DFT results

Task: estimate the MACE-MPA-0 (machine-learned potential) result for Zr3C [R-3c].
Answer: bulk modulus K 122 GPa

Q: What does DFT (PBEsol) give for Al4AsP2Sb [Pmm2] (-1% axial strain in the [010] direction)?
A: The lowest optical phonon frequency at Γ (imaginary shown as negative) is 65.76 cm⁻¹.

Q: What does PBE+U give for Cr8Mg3NiO16 [Cm]?
A: The cell length a is 10.31 angstrom, the lattice parameter b is 6.032 angstrom, the cell length c is 10.31 angstrom and the lattice parameter β (conventional cell) is 108.9 °.

Task: estimate the DFT-LDA result for ScInAl2As4 [P3m1] (-1.5% biaxial strain in the (0001) plane).
Answer: mh* (harmonic average over directions) 0.287 mₑ, strain-induced change in total energy 4.200 meV/atom and direction-averaged in-plane stress σip (positive for tension) -1.803 GPa

Q: What does revPBE give for Co2GePd2Si3 [Pm] (remark: doubtful: it includes the strain energy of another functional's geometry)?
A: The formation energy per atom is -0.41 eV/atom.

Q: What does DFT-LDA give for As2In4PSb [Pm] (-2% axial strain in the [010] direction)?
A: The cell length a is 6.147 angstrom, the lattice parameter b is 4.217 angstrom, the cell length c is 8.637 angstrom, the volumetric mass density is 5.649 g/cc, the average nearest-neighbor distance ⟨dNN⟩ is 2.593 angstrom and the distance from indium to the closest atom in its first coordination shell is 2.546 angstrom.

Experimentally, unstrained SiO2 (P42/mnm) has an optical gap of 8.75 eV (single crystal, 290 K, optical absorption threshold).
Q: What does PBEsol+D3(BJ) give for silicon(IV) oxide (SiO2) [C2/c] (-1.5% axial strain in the [010] direction)?
A: The theoretical minimum direct energy gap is 6.258 eV.

Q: What does DFT (PBE) give for HfN3Ti2 [I4/mmm] (+1.5% (001) biaxial strain)?
A: The cell length a is 3.138 angstrom, the cell length c is 13.04 angstrom, the volumetric mass density is 8.182 g/cc, the average nearest-neighbor distance ⟨dNN⟩ is 2.105 angstrom, the distance from hafnium to the closest atom in its first coordination shell is 2.194 angstrom and the distance from Hf to its farthest first-shell neighbor is 2.219 angstrom.

In the lab, Li3AlN2 (Ia-3) shows a band gap of 4.4 eV (direct).
Q: What does HSE06@PBE give for Li3AlN2 [I41/amd]?
A: The theoretical energy band gap is 1.44 eV.

As measured, unstrained ZrO2 (monoclinic, P21/c) has a highest zone-centre phonon of 753 cm⁻¹ (powder, Raman spectroscopy).
Task: estimate the CHGNet 0.3.0 (machine-learned potential) result for rutile-type ZrO2 [P42/mnm] (on the lattice of SnO2) (remark: without LO-TO splitting).
Answer: highest phonon wavenumber at q = 0 (without LO–TO splitting) 806 cm⁻¹

Task: estimate the DFT (PBEsol) result for HfTi3Se8 [Cmmm] (on the lattice of HfZr3Se8).
Answer: magnetic moment 0.09 μB per atom

Measurements on unstrained NaCl (NaCl structure, Fm-3m) find a band gap of 8.6 eV.
Task: estimate the PBE0 result for common salt (NaCl) [Fm-3m] (in the unit cell of NaBr).
Answer: theoretical minimum direct energy gap 6.627 eV

In experiments on unstrained PtS2 (P-3m1), the band gap is 0.95 eV (layer-type structure).
Task: estimate the DFT-LDA result for 1T-PtS2 [P-3m1] (on the lattice of PtSe2).
Answer: theoretical energy band gap 0.15 eV

Experiment gives MoSSe (Janus 2H-type monolayer, P3m1) a highest zone-centre phonon of 441 cm⁻¹ (monolayer, 298 K, Raman).
Task: estimate the DFT-LDA result for MoSSe [P-6m2] (-0.8% axial strain in the [1-100] direction) (remark: without LO-TO splitting).
Answer: highest phonon wavenumber at q = 0 (without LO–TO splitting) 465 cm⁻¹

Task: estimate the DFT (PBE) result for GeSiO4 [P2] (on the lattice of SnSiO4).
Answer: theoretical minimum direct energy gap 3.445 eV

Q: What does PBE+U give for NaVW2O8 [P2/c]?
A: The cell volume per atom is 12.4 Å^3/atom.

Task: estimate the DFT (PBE) result for EuLaO3 [P3m1].
Answer: largest atomic spin magnetic moment 6.121 μ_B

Q: What does DFT (PBEsol) give for ordered Ge0.4Si0.6 [C2/m] (+1.2% (001) biaxial strain)?
A: The distance from Si to its farthest first-shell neighbor is 2.421 angstrom and the strain along the (001) plane normal is -0.878 %.

Task: estimate the DFT (r2SCAN) result for NiTa2 [Fm-3m].
Answer: near-Fermi-level density of states (DOS, window half-width ≈ 0.2 eV) 1.226 states/eV per atom and average electron speed at the Fermi level 3.189 10⁵ m/s

Task: estimate the PW91 result for B2 nickel monoaluminide.
Answer: near-Fermi-level density of states (DOS, window half-width ≈ 0.2 eV) 0.395 states/eV per atom and average electron speed at the Fermi level 7.608 10⁵ m/s

Q: What does SevenNet-0 (machine-learned potential) give for CdZn11 [Pmm2]?
A: The cell volume per atom is 15.8 Å^3/atom.

Task: estimate the DFT (PBEsol) result for Mg3Ni4Si3 [Pm].
Answer: average of the 11 shortest interatomic distances from the Mg site 2.748 angstrom

Task: estimate the optB88-vdW result for ordered In0.5Al0.5Sb [Cm].
Answer: theoretical minimum direct energy gap 0.517 eV

Task: estimate the DFT (r2SCAN) result for AuBi3 [Pm-3m].
Answer: cell volume per atom 27.8 Å^3/atom